Calculated properties

crystal & symmetry & case & theory & remark & result & expt. \\
\hline
tetragonal ordered PbTe$_{0.5}$S$_{0.5}$ & P4/mmm, No. 123 & (1 1 0) surface, 12.6 Å thick film & rev-vdW-DF2 & - & VBM depth below vacuum 4.62 eV & - \\
orthorhombic ordered Ba$_{0.5}$Sr$_{0.5}$Hf$_{0.5}$Ti$_{0.5}$O$_{3}$ & Pmmm, No. 47 & - & PBEsol+U & - & volume per atom 13.2 A^3/atom & - \\
monoclinic ordered GeS$_{0.5}$Se$_{0.5}$ & P2$_{1}$/m, No. 11 & - & rev-vdW-DF2 & - & a 4.358 Å; unit cell dimension b 3.785 Å; c-axis lattice parameter 10.75 Å; crystal density 4.799 g/cm^3; mean nearest-neighbour distance 2.494 Å; cell angle beta (conventional cell) 90.82 ° & - \\
MnZnO2 & P1 & neutral Zn vacancy (site 1 of 2), 32-atom cell & revPBE & doubtful: the moment doesn't fit the electron count, so bands are partly filled on this k-mesh & total spin magnetic moment of the cell 1.814 μB; highest spin magnetic moment among all atomic sites 4.358 μB & - \\
cubic silver oxide & - & (1 1 1) surface, 8.1 Å thick film & DFT (LDA) & - & computed band gap 0.54 eV & bulk Ag2O (Pn-3m): band gap 1.46 eV \\
TiGe2O6 & C2 & (001) surface, 5.8 Å film & PBEsol+U & - & VBM depth below vacuum 7.25 eV & - \\
monoclinic zirconium tin oxide ZrSnO$_{4}$ & P2$_{1}$/c, No. 14 & - & DFT (PBEsol) & - & isotropic shear modulus μ (Hill approximation) 96.67 GPa; Hill-averaged Young's modulus 254.0 GPa; Poisson's ratio (Hill) 0.314; longitudinal wave speed c$_{L}$ in a polycrystal 7.318 km/s; transverse sound velocity v$_{t}$ of the polycrystalline aggregate 3.813 km/s; Debye temperature derived from elastic moduli 564.4 K & - \\
monoclinic zinc selenate (ZnSeO$_{4}$) & P2/c, No. 13 & (0 0 1) surface, 9.6 Å thick film & HSE06@PBE & doubtful: the cells may differ in a second way, such as a distortion that only some of them made, so their differences needn't come from the stated change & conduction band minimum below the vacuum level 4.92 eV & - \\
ZnGeN2 & P21/c & (010) surface, 15.9 Å film & DFT (PBEsol) & - & surface energy per unit area 1.44 J/m2 & - \\
cubic magnesium arsenide (Mg$_{3}$As$_{2}$) & Pn$\bar{3}$m, No. 224 & - & rSCAN & - & volume per atom 23.4 A^3/atom & volume 22.70 Å³/atom (diffraction) \\
rhombohedral gallium aluminum oxide GaAlO$_{3}$ & R32, No. 155 & V$_{\mathrm{Al}}$[0], supercell of 40 atoms & DFT (PBEsol) & - & mean radial displacement of the defect's first coordination shell (positive outward) 0.173 Å; maximum displacement of a host atom from its unrelaxed position 0.217 Å & - \\
orthorhombic ordered Cd$_{0.25}$Mg$_{0.75}$Se$_{0.25}$Te$_{0.75}$ & Pmm2, No. 25 & In$_{\mathrm{Mg}}$ (next to 1 Se and 3 Te), site fraction 1/12 & WC & doubtful & total spin magnetic moment of the cell 0.500 μB; highest spin magnetic moment among all atomic sites 0.136 μB & - \\
monoclinic CaAsP$_{2}$ & C2/m, No. 12 & - & DFT (LDA) & - & DOS within ~0.4 eV of E$_{F}$ 0.093 states/eV per atom & - \\
TaWMo & Fmm2 & (010) surface, 6.8 Å film & DFT (PBE) & doubtful: it includes the strain energy of another functional's geometry & surface energy per unit area 2.92 J/m2 & - \\
orthorhombic barium silver titanium selenide BaAg$_{2}$TiSe$_{4}$ & I222, No. 23 & (0 0 1) surface, 12.6 Å thick film & DFT (PBEsol) & - & conduction band minimum below the vacuum level 4.35 eV & - \\
hexagonal SrFCl & P6$_{3}$/mmc, No. 194 & (11$\bar{2}$0) surface, 6.2 Å thick film & SevenNet-0 (machine-learned potential) & - & surface energy per unit area 0.56 J/m2 & - \\
monoclinic Cd$_{2}$MgS$_{2}$Se & Cm, No. 8 & P$_{\mathrm{S}}$ (next to 3 Cd and 1 Mg), biaxially strained by -2.4% in the ordered crystal's own (11$\bar{2}$0) plane, 1 out of 8 & PET-OMat-S (machine-learned potential) & - & ΔE$_{sub}$ 2.26 eV & - \\
tetragonal Si$_{2}$CGe & P$\bar{4}$m2, No. 115 & Li$_{\mathrm{i}}$[0], vs. pure elements, 32 atoms/cell & DFT (PBEsol) & - & energy of formation 0.47 eV & - \\
Cs2FI & P4/mbm & - & DFT (PBEsol) & - & volume per atom 39.2 A^3/atom & - \\
orthorhombic Au-Ag compound AuAg$_{3}$ & Pmmn, No. 59 & (0 0 1) surface, 10.0 Å thick film & DFT (PBE) & doubtful: it includes the strain energy of another functional's geometry & surface energy per unit area 0.96 J/m2 & - \\
rhombohedral nickel selenide & - & (11$\bar{2}$0) surface, 9.8 Å thick film & SevenNet-0 (machine-learned potential) & - & surface energy per unit area 0.27 J/m2 & - \\
ordered Sn$_{0.5}$Ge$_{0.5}$Bi$_{2}$Se$_{4}$ & - & 2D sheet & HSE03 & doubtful & VBM depth below vacuum 5.87 eV & - \\
monoclinic Zr$_{4}$HfC$_{2}$N$_{3}$ & Cm, No. 8 & V$_{\mathrm{Zr}}$[0] (site 1 of 4), vs. pure elements, 30 atoms/cell & AM05 & doubtful: it includes the strain energy of another functional's geometry & energy of formation 6.03 eV & - \\
monoclinic ordered TiSi$_{0.5}$Ge$_{0.5}$ & C2/m, No. 12 & (0 1 0) surface, 3.6 Å thick film & DFT (PBEsol) & - & workfunction 4.15 eV & - \\